zinc-blende beryllium monosulfide, biaxially strained by +1% in the (001) plane / HSE / calculated band gap: 3.94 eV [experimental value: unstrained BeS (F-43m): band gap 5.5 eV]
C3H3BrN2O3 (P21/m) / r²SCAN+D3(BJ) / bulk modulus B0: 12 GPa
Co2Nb2SiGe (P-4m2) / WC / average electron effective mass: 0.23 m_0
orthorhombic antiperovskite Ba3GeO, [001]–[100] shear strain: +2.4% / HSE / calculated minimum vertical band gap: 0.677 eV [experimental value: Ba3GeO (Pnma): optical gap 0.58 eV (at an unstated temperature, by diffuse reflectance, on a polycrystal)]